| Formula | Space group | System | Functional | Result | measured |
|---|---|---|---|---|---|
| NiSbO4 | I41md, tetragonal | - | r2SCAN | volume 10.5 Å3/atom | - |
| Er2GeI2 | R-3m | - | optB86b-vdW | ρ 7.02 g cm⁻³; energy above the convex hull of competing phases -47 meV atom⁻¹ | - |
| CsDyTe2(0001) surface | R-3m, rhombohedral | - | r2SCAN | surface energy 0.36 J m-2 | - |
| α-cerium | Fm-3m, cubic | - | r2SCAN | magnetic moment 0.00 μB/atom | - |
| Ba4Sb2O | P4/nmm, tetragonal | - | r2SCAN | ρ 5.24 g cm⁻³; energy above the convex hull of competing phases -37 meV atom⁻¹; energy of cohesion 4.08 eV/atom | - |
| Ga2Se5 | C2/m, monoclinic | - | HSE06 | calculated minimum vertical gap between the valence and conduction bands 2.13 eV; calculated band gap including spin-orbit coupling 1.72 eV | - |
| Cu3Au-type TiIr3 | - | - | r2SCAN | rigidity modulus 182 GPa; Young's modulus E 459 GPa | - |
| TiV2ZnC2 | P-6m2, hexagonal | - | r2SCAN | K_0 181 GPa | - |
| barium hexathiohypodiphosphate | P-1, triclinic | NM calculation | r2SCAN+rVV10 | ΔE_f -1.39 eV/atom | - |
| LuIn(BO3)2 | R-3, rhombohedral | - | DD-r2SCANH with spin-orbit coupling | calculated E_gap 7.34 eV | - |
| Li15CuNb2O15 | C2/m, monoclinic | - | r2SCAN | magnetic moment 0.00 μB/atom | - |
| CsTiTa2W8Si22N44 | Pm, monoclinic | - | r2SCAN | magnetic moment 0.00 μB/atom | - |
| In2Al2SbAs3 | C2, monoclinic | H in an interstitial position | the study of a defect (r2SCAN+rVV10, against HSE06's band edges) | defect formation energy E_f (E_F at midgap, most favorable chemical potentials) 1.76 eV | - |
| MnAs2 | Pnnm, orthorhombic | - | r2SCAN | max. atomic moment 3.26 μB; saturation magnetisation μ_0M_s 0.00 T; absolute spin polarisation at the Fermi level 0.00 %; ferromagnetic stabilization energy relative to the lowest competing magnetic order -34 meV per magnetic atom | - |
| TlVO3 | Pbcm | (010) surface | r2SCAN | surface energy 0.23 J m-2 | - |
| Ba2MnO3 | C2/c | - | r2SCAN+U | volume 17.8 Å3/atom | Ba2MnO3 (Cc): volume 17.88 Å³/atom (diffraction) |